Computed values

- Cs2PbSnI5Cl in No. 47: DFT-PBE hole conductivity effective mass (directional harmonic mean) 0.110 m_0
- (10-10)-oriented PdAu surface in No. 166, 5.7 Å film: EAM (force field) γ_surf 1.4 J/m²
- Ga4P3As in Pmm2, Sn substituting for Ga (next to 4 P), 25% Sn: DFT (LDA) unit-cell edge length a 3.886 angstrom, b-axis length 8.027 angstrom, c-axis lattice parameter 5.614 angstrom, average distance from the dopant site to its 4 nearest neighbors 2.586 angstrom, relative change in volume per atom 8.312 %
- (110)-oriented AuInSn surface in No. 107, 9.3 Å film: DFT-PBE γ_surf 0.3 J/m²
- Si4CGe3 in Cm, neutral Si vacancy (site 1 of 4), 32-atom cell, from the pure elements: PET-OMat-S (machine-learned potential) energy of formation 1.4 eV
- SnGeSi4N8 in Pm, neutral N vacancy (site 1 of 8), 28-atom cell, from the pure elements: DFT-PBEsol energy of formation 2.4 eV
- Ti2GeSi3 in C2, (100) surface, 6.4 Å film: MACE-MPA-0 (machine-learned potential) γ_surf 1.7 J/m²
- (110)-oriented CuTe2I surface in No. 14, 8.0 Å film: DFT-PBEsol nearest-neighbor distance averaged over all atoms 2.519 angstrom, distance between the top and bottom atomic planes of the slab 8.039 angstrom, separation of the closest pair of atoms 2.465 angstrom
- Si2CGe in Pmc21: DFT-r2SCAN density of states within about 0.4 eV of the Fermi energy 0.078 states/eV per atom
- GeSb2SeTe3 in No. 160, atomically thin sheet, 1 layer: DFT-r2SCAN ionization potential 5.2 eV
- NbSiAs in No. 129: DFT-PBE average volume per atom 16 Å^3/atom [expt.: volume 16.04 Å³/atom (diffraction)]
- NiAl7 in No. 2, neutral N interstitial defect, 32-atom cell: DFT-r2SCAN density of states within about 0.4 eV of the Fermi energy 0.378 states/eV per atom
- ordered Sn0.5Ge0.5S in No. 26: HSE06@PBE computed VBM–CBM gap 1.3 eV
- W2Mo2Se3Te5 in P3m1, Cl substituting for Te (site 4 of 5), 1 in 15: rev-vdW-DF2 unit-cell edge length a 3.431 angstrom, c-axis lattice parameter 27.25 angstrom, average distance from the dopant site to its 3 nearest neighbors 2.488 angstrom, relative change in volume per atom -1.358 %
- MgCd2ZnS3O in No. 6: MACE-MPA-0 (machine-learned potential) bulk modulus B_0 48 GPa
- NbSiC2 in No. 186: MACE-MPA-0 (machine-learned potential) formation energy from the elements 0.1 eV/atom
- Mg3GaAlO6 in No. 160, Cl on the O site (site 4 of 6), 1 in 24: DFT-PBE substitution energy E_sub 7.0 eV
- Hf3Ti3C2N4 in Cm, Zr substituting for Ti (next to 1 C and 5 N), 1 in 9: DFT-PBEsol density of states within about 0.4 eV of the Fermi energy 0.296 states/eV per atom
- (10-10)-oriented wurtzite gallium nitride surface in No. 186, 11.2 Å film: DFT-PBE ionization potential 5.7 eV [expt.: GaN (P63mc): ionisation energy 7.5 eV (p-type; sum of electron affinity and band gap)]
- MgGdGa in P-62m, (10-10) surface, 6.3 Å film: DFT-PBEsol γ_surf 1.3 J/m²
- InGaBAs3 in No. 156, Sn on the As site (next to 3 B and 1 Ga), 1 in 12: DFT-PBE density of states within about 0.4 eV of the Fermi energy 0.119 states/eV per atom
- NbW in No. 67: DFT-PBE average volume per atom 17 Å^3/atom
- Mg2CdZnO4 in No. 38: DFT-PBE formation energy from the elements -1.9 eV/atom
- In3AsSb2 in No. 164, neutral H interstitial defect, 24-atom cell, from the pure elements: PET-OMAD-S (machine-learned potential) energy of formation 0.5 eV
- MgSnN2 in P-6m2, O substituting for N (next to 3 Mg and 2 Sn), 1 in 16: DFT-PBEsol density of states within about 0.4 eV of the Fermi energy 0.047 states/eV per atom
- Ta3C2N in R32: DFT-r2SCAN density of states within about 0.4 eV of the Fermi energy 0.600 states/eV per atom, maximum phonon frequency at Γ (simulation cell) 597.9 cm⁻¹, energy of mixing ΔE_mix (reference states: TaN and TaC, both in space group P-6m2) -19.06 meV/atom
- (100)-oriented MgPb surface in No. 12, 11.0 Å film: vdW-DF2 (remark: doubtful: it includes the strain energy of another functional's geometry) γ_surf 0.3 J/m²
- cobalt diarsenide in No. 14: DFT-PBEsol formation energy from the elements -0.4 eV/atom [expt.: formation enthalpy -92.1 kJ/mol]
- (110)-oriented zincblende mercury selenide surface, 4.3 Å film: PBEsol+D3 ionization potential 5.3 eV [expt.: HgSe (F-43m): ionisation energy 5.8 eV (photoelectric threshold)]
- ScInSiGeO7 in P1: r²SCAN+rVV10 computed width of the largest electronic gap close to E_F 4.022 eV, computed E_gap (HOMO-LUMO) 4.022 eV
- NaMgVO4 in No. 63: rSCAN (remark: doubtful: it includes the strain energy of another functional's geometry) formation energy from the elements -2.7 eV/atom
- demicheleite-(Cl) (bismuth sulfochloride) in No. 62, neutral S vacancy, 24-atom cell: PBE+D3(BJ) computed width of the largest electronic gap close to E_F 1.530 eV, computed E_gap (HOMO-LUMO) 1.530 eV [expt.: undoped BiSCl (SbSI type, Pnma): band gap 1.89 eV]